Computed values

* gallium nitride, at 4 GPa: GGA-PBEsol (remark: without LO-TO splitting) highest zone-center phonon frequency 695 cm⁻¹ [measured: GaN (P63mc) at ambient pressure: highest zone-centre phonon = 692 cm⁻¹ (300 K, inelastic x-ray scattering)]
* Ru-Rh compound Ru11Rh [Amm2]: r²SCAN volume 13.5 Å³ per atom
* Hf3Ti5N8 [P4/mmm]: SevenNet-l3i5 (machine-learned potential) formation energy -1.75 eV per atom
* LaPt3B [Pm-3m], at 4 GPa: GGA-PBEsol density of states within about 0.2 eV of the Fermi level 0.740 states/eV per atom
* Mg3Sb2 [P-3m1], +1.6% uniaxial strain along [0001]: LDA (VWN) (remark: doubtful: the k-points may have missed a band edge, or a crossing of bands) calculated band gap 0.23 eV [measured: unstrained Mg3Sb2 (α, P-3m1): band gap = 0.82 eV (298 K)]
* delta-hafnium nitride: PBEsol+SOC calculated band gap 0.00 eV [measured: band gap = 0 eV (a metal, no gap)]
* GeSi2N4 [Pm], +1.5% equibiaxial strain in (001): HSE06@PBE calculated band gap 5.00 eV
* TiNbCo3Al3 [R-3m]: LDA density of states within about 0.2 eV of the Fermi level 0.659 states/eV per atom